{"formula": "Sr3Bi2O4Te2", "sg": "R-3m, No. 166", "xc": "DD-RSH-CAM+SOC", "theoretical band gap [eV]": 0.88}
{"formula": "GaTaO4", "sg": "Cmmm, No. 65", "experiment": "GaTaO4 (P2/c): band gap 4.61 eV (powder, diffuse reflectance)", "xc": "DFT-PBEsol", "theoretical band gap [eV]": 2.01}
{"formula": "URuB4", "sg": "Cmmm, No. 65", "case": "+1% uniaxial strain along [001]", "xc": "HSEsol", "theoretical band gap [eV]": 0.00}
{"formula": "Ag6PNbS8", "sg": "P-4m2, No. 115", "xc": "DD-RSH-CAM", "theoretical band gap [eV]": 3.50}